According to vdW-DF, Na2LiRhCl6 (No. 146) (uniaxial strain ε = +1.6% along [0001]) has a volume of 25 Å³ per atom.
At the optPBE-vdW level, MgHfCu4 (No. 216) shows a lowest optical phonon at the zone centre (negative if imaginary) of 91.57 cm⁻¹.
At the SCAN+rVV10 level, AlGeP (No. 156) (lattice parameters set to AlSiP values) shows a theoretical smallest direct gap of 1.520 eV.
According to HSE06 hybrid DFT, Pt3Rh (No. 221) (pressure: 2 GPa) has a volume of 15 Å³ per atom.
According to HSE06 hybrid DFT, WCu2Al (No. 99) (remark: doubtful: it includes the strain energy of another functional's geometry) has a formation energy of 0.1 eV per atom.
At the r2SCAN+D3(BJ)-ATM level, ordered Cs0.2Rb0.8Cl (No. 71) shows a theoretical band gap of 5.5 eV.
According to GFN1-xTB (tight binding), Ga3Al2BAs6 (No. 156) has a volume of 21 Å³ per atom.
At the r2SCAN meta-GGA level, MoNi2Cu (No. 123) (lattice parameters set to MoPt2Cu values) shows a resistivity times mean free path, ρλ (along c) of 11.07 10⁻¹⁶ Ω m².
At the r2SCAN meta-GGA level, MnOsAl (No. 129) shows a density of states within about 0.2 eV of the Fermi level of 0.826 states/eV per atom.
According to r2SCAN meta-GGA, Nb2VAu2 (No. 139) has a volume of 17 Å³ per atom.
At the r2SCAN+D3(BJ) level, IrSF (No. 156) (remark: doubtful) shows a mean electron effective mass of 1.28 electron masses.
At the TASK level, Pb5CdSe3Te3 (No. 156) shows a theoretical smallest direct gap of 1.612 eV.
At the GGA-PBEsol level, Sn2PbSi (No. 122) (uniaxial strain ε = -1% along [110]) shows a volume of 32 Å³ per atom.
According to r2SCAN meta-GGA, KNaS (No. 194) has a formation energy of -1.2 eV per atom.
At the r2SCAN meta-GGA level, Pb2Si3C4Ge (R3m) (at 6 GPa) (remark: without LO-TO splitting) shows a highest zone-center phonon frequency of 862 cm⁻¹.
According to r2SCAN meta-GGA, VSe (No. 194) (remark: not the ground state) has a lowest optical phonon at the zone centre (negative if imaginary) of 149.6 cm⁻¹.
At the PET-OMat-S (machine-learned potential) level, Mn3Co4Sn (No. 139) shows a shear modulus (Hill average) of 88.57 GPa, a Young's modulus (Hill average) of 230.3 GPa, an elastic constant C11 of 324.9 GPa, an elastic constant C12 of 92.29 GPa, an elastic constant C13 of 154.9 GPa and an elastic constant C33 of 275.9 GPa.
According to PET-OMat-S (machine-learned potential), ZnSb2 (No. 33) has a volume of 32 Å³ per atom.
At the r2SCAN+rVV10 level, SnGeSe4 (Cmmm) shows a density of states within about 0.2 eV of the Fermi level of 0.274 states/eV per atom.
According to r2SCAN meta-GGA, cubic InN has a volume of 16 Å³ per atom. When InN (P63mc) is measured, the volume is 15.39 Å³/atom (diffraction).
At the GGA-PBEsol level, SrLaO4 (No. 8) ((100)-plane biaxial strain: +0.75%) (remark: doubtful: the average over energy may be far from the value at the Fermi level itself, and can even change the other way) shows a density of states within about 0.2 eV of the Fermi level of 1.109 states/eV per atom.
According to HISS, Ti3InO (Pm-3m) has a theoretical band gap of 0.0 eV.
According to r2SCAN meta-GGA, InAl5Sb6 (No. 21) has a transverse speed of sound in a polycrystal of 2.612 km/s and an elastic Debye temperature of 277.1 K.
At the r2SCAN meta-GGA level, tialite (Al2TiO5) shows a longest distance from Ti to its first shell of neighbours of 2.142 Å.